Computed values

According to r²SCAN+rVV10, lithium ruthenium hydride (Li<sub>2</sub>RuH<sub>8</sub>) [No. 1] has a magnetic moment of 0.0 μB/atom.

According to r²SCAN+U+rVV10, CoIBr [No. 9] has a calculated band gap of 2.4 eV.

According to r²SCAN, intermetallic YMnCo<sub>4</sub> [No. 191] has a formation energy of -0.1 eV/atom.

According to r²SCAN, strontium mercury oxide (Sr<sub>2</sub>HgO<sub>3</sub>) [No. 38] (metal: Li) has a reduction limit against Li of 2.25 V and a capacity for Li of the first step of reduction of 126 mAh/g.

At the r²SCAN level, Tm<sub>3</sub>SiN [No. 63] (remark: 4f levels left out) shows a calculated band gap of 0.0 eV.

According to r²SCAN+rVV10, gadolinium bismuth bromide (GdBiBr<sub>6</sub>) [No. 146] has a volume of 35 Å³/atom.

At the r²SCAN+U level, CeMgF6 [P42/m] shows a formation energy of -3.9 eV/atom.

According to r²SCAN+rVV10, GePN<sub>3</sub> [No. 4] has a formation energy of -0.3 eV/atom.

At the r²SCAN+U level, Na<sub>2</sub>FeTeO<sub>6</sub> [No. 5] shows a volume of 12 Å³/atom.

According to r²SCAN, scandium niobium sulfide (ScNbS<sub>2</sub>) [No. 11] has a volume of 17 Å³/atom.

According to rev-vdW-DF2, tetragonal YOCl [P4/nmm] has a density of 4.63 g/cm³ and an energy above competing phases of -102 meV/atom.

According to r²SCAN+D4, Li2(H2PO4)2·H2O [P1] has a volume of 9 Å³/atom.

At the r²SCAN level, silver tungsten selenide (Ag<sub>2</sub>WSe<sub>4</sub>) [No. 121] shows an electronic permittivity by r2SCAN of 6.93.

At the GGA-PBE level, La<sub>2</sub>O<sub>2</sub>Se (lanthanum oxyselenide) [No. 62] shows a formation energy of -3.0 eV/atom.

According to GGA-PBE, dysprosium silver antimonide (DyAgSb<sub>2</sub>) [No. 129] has a volume of 25 Å³/atom. As measured, it has a volume of 23.78 Å³/atom (diffraction).

At the GGA-PBEsol level, tetragonal lithium metaborate shows a formation energy of -2.5 eV/atom. As measured, LiBO2 (monoclinic, P21/c) has a formation enthalpy of -1018 kJ/mol.